Simulation summary

compound, space group, case, measured, theory, remark, result
tetragonal CrPd3, I4/mmm, -, -, r2SCAN meta-GGA, -, net moment 0.85 μB/atom
tetragonal LaTeSe2O, P4/nmm, +1.5% biaxial strain in the (001) plane, -, r2SCAN meta-GGA, -, volume 24.4 Å³/atom
L12 CoPt3, -, +0.5% uniaxial strain along [001], -, PBEsol+DMFT, -, largest lasting moment of a d shell in the paramagnet 1.680 μB; largest instantaneous moment of a d shell 1.946 μB; mass enhancement of the quasiparticles 3.387
orthorhombic CoMo11, Immm, -, -, MACE-MPA-0 (machine-learned potential), -, volume 15.4 Å³/atom
tetragonal MgLa2CoCu, P4/mmm, on the lattice of MgLa2CoAg, -, HSE06 hybrid DFT, -, density of states within about 0.2 eV of the Fermi level 0.429 states/eV per atom; largest spin moment on one atom 0.000 μB
monoclinic HfZrPtSe6, Cm, -, -, rVV10, -, volume 24.7 Å³/atom
monoclinic Pb6SnS3Se4, Cm, -, -, HSE06 hybrid DFT, -, computed smallest direct gap 0.462 eV
Ti2MoNi, Fm-3m, -, -, EAM (force field), -, volume 15.6 Å³/atom
orthorhombic WSeS, Imm2, -, -, HSE06+D3, -, volume 19.1 Å³/atom
Gd2CoAl4Ge2, I4/mmm, -, -, r2SCAN meta-GGA, doubtful: it includes the strain energy of another functional's geometry, energy of formation -0.66 eV/atom
rhombohedral SiNH6F, R3m, -, -, PET-OMat-S+D3(BJ) (machine-learned potential), -, volume 9.9 Å³/atom
rhombohedral perovskite LaAlO3, -, -, band gap 5.6 eV (perovskite), HSE06 hybrid DFT, -, computed smallest direct gap 5.586 eV
trigonal In6N5As, P31m, -, -, PET-OMAD-S (machine-learned potential), -, elastic constant C44 37.40 GPa; Poisson's ratio (Hill average) 0.324; Vickers hardness (empirical estimate) 6.755 GPa; longitudinal speed of sound in a polycrystal 5.056 km/s; transverse speed of sound in a polycrystal 2.580 km/s; elastic Debye temperature 333.6 K
orthorhombic ScSbSTe2, Imm2, -, -, OFR2, -, density of states within about 0.2 eV of the Fermi level 0.451 states/eV per atom
trigonal Ir4NiCu5, P3m1, -, -, PBEsol+DMFT, -, largest lasting moment of a d shell in the paramagnet 0.248 μB; largest instantaneous moment of a d shell 1.019 μB; mass enhancement of the quasiparticles 1.169
orthorhombic ScBiO4, Cmmm, -, -, WC, -, onset of strong absorption (10 per μm) 2.492 eV; reflectance at 589 nm 20.37 %; refractive index at 589 nm 2.585; extinction coefficient at 589 nm 0.365; refractive index at 193 nm 2.257; extinction coefficient at 193 nm 1.326
BaBi2HfO6, R3, -, -, HSE06 hybrid DFT, -, onset of strong absorption (10 per μm) 4.255 eV; reflectance at 589 nm 14.22 %; refractive index at 589 nm 2.211; extinction coefficient at 589 nm 0.000; refractive index at 193 nm 2.631; extinction coefficient at 193 nm 1.132
monoclinic Mo6MnFeAl4C4, Cm, +1.6% uniaxial strain along [010], -, MACE-MPA-0 (machine-learned potential), -, volume 12.6 Å³/atom
1T-TaSe2, -, -, -, rev-vdW-DF2, -, density of states within about 0.2 eV of the Fermi level 0.514 states/eV per atom; mean Fermi velocity 5.335 10⁵ m/s; shear modulus (Hill average) 30.99 GPa; Young's modulus (Hill average) 75.01 GPa; elastic constant C11 140.1 GPa; elastic constant C12 24.61 GPa
CuAl2-type FeSn2, -, +4.5% shear strain between [100] and [001], -, HSE06 hybrid DFT, -, computed band gap 0.00 eV
hexagonal Ba4Ta2O9, P63/m, +2.4% uniaxial strain along [1-100], -, PET-MAD-S 1.6 (machine-learned potential), -, "energy relative to the unstrained cell 2.977 meV/atom; uniaxial stress, positive in tension 2.221 GPa"
tetragonal Ba2Pt3AuSn4, P-4m2, -, -, r2SCAN+D3(BJ)+SOC, -, energy of formation -0.79 eV/atom
monoclinic Sn6H18F2N2Pd, C2/m, at 3 GPa, -, HSE06 hybrid DFT, -, computed band gap 2.72 eV
orthorhombic CrNi3Se2S2, Cmm2, -, -, HISS, -, density of states within about 0.2 eV of the Fermi level 0.462 states/eV per atom
Nb2Mo5, R-3m, -, -, AM05, -, density of states within about 0.2 eV of the Fermi level 0.503 states/eV per atom
monoclinic ScZr5N6, C2/m, at 4 GPa, -, BEEF-vdW, -, density of states within about 0.4 eV of the Fermi level 0.293 states/eV per atom
triclinic RbCrSnSe4, P1, P1 order with 67% unlike pairs, -, MGGAC, -, net moment 0.43 μB/atom
orthorhombic Fe2PtNi9, Cmmm, -, -, EAM (force field), -, shear modulus (Hill average) 72.40 GPa; Young's modulus (Hill average) 191.4 GPa; Poisson's ratio (Hill average) 0.322; longitudinal speed of sound in a polycrystal 5.151 km/s; transverse speed of sound in a polycrystal 2.638 km/s; elastic Debye temperature 394.3 K
B20 MnSi, -, +1% biaxial strain in the (110) plane, "unstrained MnSi (cubic B20, P213): ordered moment 0.4 μB (for Mn, 0 K)", AM05, -, density of states within about 0.2 eV of the Fermi level 0.724 states/eV per atom; spin polarisation near the Fermi level -35.69 %; largest spin moment on one atom 0.984 μB
trigonal Al6Te2Se3S, P3m1, -, -, HSEsol, -, computed smallest direct gap 2.198 eV; hole mass (harmonic mean over directions) 0.322 m_e
cubic Cs2NaSbF6, Fm-3m, -, -, PBEsol+D3(BJ), -, computed smallest direct gap 4.308 eV
trigonal Mo3VSe3Te5, P3m1, -, -, PBEsol+DMFT, -, largest lasting moment of a d shell in the paramagnet 0.746 μB; largest instantaneous moment of a d shell 1.967 μB; mass enhancement of the quasiparticles 1.740